First-principles data

Calculations on L12 TmIn3 with r2SCAN meta-GGA yield a lattice constant a of 4.574 Å. Experiment gives TmIn3 (Pm-3m) a = 4.455 Å (diffraction).

Calculations on ErPO4 [I4_1/amd] with DFT (PBEsol) yield a NAC-corrected ω_max at Γ of 1167 cm^-1.

With r²SCANh, we obtain for NaGe3P3 [Pmc21] a computed direct band gap of 2.17 eV.

Calculations on antifluorite K2Te with DFT (PBEsol) yield a lattice constant a of 8.091 Å. Experimentally, it has a = 8.15 Å (fluorite, X-ray diffraction).

Calculations on CoP3 [Im-3] with BLYP yield a C33 of 274 GPa, a C44 of 104 GPa and a C66 of 104 GPa.

With PET-MAD (a learned potential that was trained on r²SCAN), at its own relaxed structure and not DFT's, we obtain for ScOs2 [P63/mmc] an E_f of -0.44 eV/atom.

With PBE+D3, we obtain for trirutile CoTa2O6 (remark: D3 may have made this false; of the electrons alone, at long wavelengths) a refractive index n of 2.59 and a birefringence Δn of 0.0798.

Calculations on DyAs [Fm-3m] with RPBE yield a volume per atom of 25.3 A^3/atom. Experiment gives it a volume of 24.14 Å³/atom (diffraction).

With LAK, we obtain for rock-salt HoN a lattice constant a of 4.895 Å. In experiments on it, a = 4.87 Å (powder).

With PBE+U, we obtain for wolframite-type MgMoO4 [P2/c] an ε(0) of 16.1. When MgMoO4 (C2/m) is measured, the static permittivity is 7.07 (ceramic, microwave frequency).

With optB86b-vdW, we obtain for h-YMnO3 [P6_3cm] a computed band-gap energy of 0.56 eV. In the lab, it shows an optical gap of 1.35 eV (powder, absorption edge).

With PBE0, we obtain for Pb2(VO)3(SeO3)5 [Pnma] a volume per atom of 15.1 A^3/atom. In experiments on it, the volume is 14.74 Å³/atom (293 K, diffraction).